When Ge3Si [P3m1] is calculated with GFN1-xTB (tight binding) (remark: without LO-TO splitting), the highest optical phonon frequency at Γ is 323 cm^-1.
We ran r²SCAN on Ru4GeSi3 [R3] (under biaxial strain of -4.5% in the (0001) plane) and found that its strain energy per atom is 82.83 meV atom⁻¹ and its mean biaxial stress (tension positive) is -23.01 GPa.
We ran MACE-MPA-0 (machine-learned potential) on Pb3ZrTi2O9 [P4mm] and found that its C44 is 8.66 GPa.
When EuAgO2 [R-3m] is calculated with r²SCAN, the maximum local spin moment is 5.925 μB.
When MgCdZn2S4 [P3m1] (uniaxially strained by +0.75% along [11-20]) is calculated with PBE0@PBE, the calculated electronic band gap is 3.29 eV.
When Y2ScAsN4 [Pmm2] (under 8 GPa pressure) is calculated with PBEsol, the calculated electronic band gap is 0.00 eV.
We ran r²SCAN on orthorhombic perovskite BaTiO3 and found that its D_calc is 5.964 g/cm³, its average nearest-neighbor distance is 2.077 Å, its lattice parameter along the a axis is 3.975 Å, its unit-cell parameter b is 5.704 Å, its c-axis lattice parameter is 5.728 Å and its d_min(Ti–any atom) is 1.871 Å. Experiment gives it a = 3.99, b = 5.669, c = 5.682 Å (diffraction, on the paper's own axes). Experiment gives BaTiO3 (P4mm) a density of 6.017 g/cm³.
When TaVO5 [I4mm] is calculated with PBEsol, the lattice parameter along the a axis is 5.085 Å, the c-axis lattice parameter is 9.159 Å, the D_calc is 4.374 g/cm³ and the average nearest-neighbor distance is 1.796 Å.
When MgZn4S5 [R3m] is calculated with r²SCAN, the conduction-band effective mass is 0.21 m0.
We ran LDA on TlSe [P6_3/mmc] (wurtzite starting geometry) and found that its density of electronic states g(E) within roughly 0.2 eV on either side of the Fermi level is 0.453 states/eV per atom, its mean Fermi velocity ⟨vF⟩ is 5.898 10⁵ m/s and its total-energy difference E − E_I4/mcm is 72.95 meV atom⁻¹.
When HfTaCN [R3m] is calculated with PBEsol+SOC, the density of electronic states g(E) within roughly 0.2 eV on either side of the Fermi level is 0.286 states/eV per atom and the mean Fermi velocity ⟨vF⟩ is 7.857 10⁵ m/s.
We ran revPBE+D3(BJ) on Ga2AlBAs4 [Pm] (+1.5% uniaxial strain along [100], other dimensions held) and found that its mh* (harmonic average over directions) is 0.106 m0.
We ran rSCAN on MgZn4S3Se2 [R3m] (under biaxial strain of -0.8% in the (0001) plane) and found that its conduction-band effective mass is 0.19 m0.
When CuZnO2 [P-4m2] (under biaxial strain of +3% in the (001) plane, other dimensions fixed) is calculated with LDA, the density of electronic states g(E) within roughly 0.2 eV on either side of the Fermi level is 0.643 states/eV per atom and the mean biaxial stress (tension positive) is 9.248 GPa.
We ran r²SCAN on FeNbO4 [Cmmm] and found that its mh* (harmonic average over directions) is 1.033 m0 and its maximum local spin moment is 3.891 μB.
When Ga3AlPAs3 [Amm2] (uniaxially strained by +1.6% along [010]) is calculated with LDA, the mh* (harmonic average over directions) is 0.139 m0, the strain energy per atom is 2.093 meV atom⁻¹ and the uniaxial stress (tension positive) is 1.913 GPa.
When YNbO4 [P-4m2] is calculated with PBE, the calculated electronic band gap is 1.70 eV. Experimentally, YNbO4 (C2/c) has an optical gap of 4.3 eV (luminescence excitation spectrum).
When CTa2 [P-3m1] (at the lattice parameters of CV2) is calculated with PBEsol, the K0 is 654 GPa.
We ran GFN1-xTB (tight binding) on Ti2CN [P4/mmm] (under biaxial strain of +2% in the (001) plane) and found that its strain energy per atom is 10.67 meV atom⁻¹ and its mean biaxial stress (tension positive) is 8.395 GPa.
When WReS3Se [P3m1] is calculated with PBE (remark: doubtful: it includes the strain energy of another functional's geometry), the enthalpy of formation is -0.50 eV/atom.
We ran LDA on a 2D sheet of SnO2 and found that its electron affinity is 6.22 eV.
When Hf3Ge2SiN8 [Pm] is calculated with PET-OMat-S (machine-learned potential), the enthalpy of formation is -0.93 eV/atom.
When Cs2BaSnI6 [P4/m] is calculated with PET-OMat-S (machine-learned potential), the enthalpy of formation is -1.44 eV/atom.
We ran PET-OMat-S (machine-learned potential) on VSiC2 [P3m1] and found that its cell volume per atom is 11.0 Å³/atom.